Calculated properties

cubic antiperovskite Ca3GeO [Pm-3m, No. 221] | SevenNet-0+D3(BJ) (machine-learned potential) | mean atomic volume: 20 Å³/atom; vs measured: volume 21.14 Å³/atom (diffraction)
trigonal Ce2AgAuGe2 (cerium silver gold germanide) [P3m1, No. 156], 1/1 superlattice | MVS (remark: doubtful: the cells may be in different spin or electronic states, so their differences needn't come from the stated change) | maximum site-projected spin moment: 1.059 μB
monoclinic Mg2Cd2Hg2S4TeSe [Cm, No. 8], 1/1 superlattice | HSE06 | ΔHf: -0.8 eV atom⁻¹
tetragonal AgGa3P2Se2 [P-4m2, No. 115] | PBEsol | orientationally averaged effective hole mass (harmonic average): 0.188 m_e
tetragonal KBrF [I4/mmm, No. 139] | HSE06 | D_calc: 3.100 g cm⁻³ | mean nearest-neighbor separation: 2.494 angstrom | a: 3.883 angstrom | c: 19.61 angstrom | average distance from K to its 5 nearest neighbors: 2.728 angstrom
trigonal Au4In4BiSb (gold indium bismuth antimonide) [P-3m1, No. 164], 2/2 superlattice | rMS-RPBEl | density of electronic states g(E) within roughly 0.4 eV on either side of the Fermi level: 0.425 states/eV per atom
rhombohedral V2SiGeO4 [R-3m, No. 166], 1/1 superlattice | BEEF-vdW (remark: doubtful: it includes the strain energy of another functional's geometry) | ΔHf: -1.6 eV atom⁻¹
tetragonal SnSe2 (tin diselenide) [I-42d, No. 122] | HSE06 | conduction-band effective mass: 0.29 m_e; vs measured: SnSe2 (trigonal, P-3m1): electron mass 2.9 m_e (density-of-states)
orthorhombic Ti-Cr-Au compound TiCrAu10 [Pmmm, No. 47], 1/1 superlattice | PET-OMat-S (machine-learned potential) | bulk modulus K: 127 GPa
tetragonal HfSb2 (hafnium diantimonide) [P4/nmm, No. 129] | r2SCAN | bulk modulus K: 93 GPa
orthorhombic TiNbPt2Si2 (titanium niobium platinum silicide) [Pmc21, No. 26], 1/1 superlattice | revTPSS (remark: doubtful: the average over energy may be far from the value at the Fermi level itself, and can even change the other way) | density of electronic states g(E) within roughly 0.4 eV on either side of the Fermi level: 0.535 states/eV per atom
monoclinic Ba2CPNIBr [Cm, No. 8], 1/1 superlattice | GW (G₀W₀@HSE06) | E_onset (α = 10 μm⁻¹): 4.818 eV | reflectance R at λ = 589 nm: 9.901 % | n(589 nm): 1.918 | k (589 nm): 0.000 | n(193 nm): 2.023 | k (193 nm): 0.737
tetragonal CaNiPdGeSi [P4/nmm, No. 129], 1/1 superlattice | PBEsol | ΔHf: -0.7 eV atom⁻¹
tetragonal ZrNi2SiGe [I4mm, No. 107], 3/3 superlattice | r2SCAN | D_calc: 7.287 g cm⁻³ | mean nearest-neighbor separation: 2.403 angstrom | a: 3.792 angstrom | c: 29.41 angstrom | average distance from Si to its 5 nearest neighbors: 2.267 angstrom | average distance from Ge to its 5 nearest neighbors: 2.329 angstrom
orthorhombic Ba4SeSTe2 [Pmm2, No. 25] | PET-OMat-S (machine-learned potential) | ΔHf: -1.9 eV atom⁻¹
cubic Fe3Ge (iron germanide) [Pm-3n, No. 223] | PBEsol | density of electronic states g(E) within roughly 0.4 eV on either side of the Fermi level: 0.748 states/eV per atom | spin polarization around the Fermi energy: -10.88 % | maximum site-projected spin moment: 2.280 μB | magnetocrystalline anisotropy energy (MAE, easy axis positive): 0.000 meV per atom | MAE density (easy axis if positive): 0.000 MJ/m³ | mL (most magnetic element): 0.053 μB; vs measured: Fe3Ge (Pm-3m): ordered moment 2.2 μB (for Fe, magnetization and Mossbauer spectroscopy)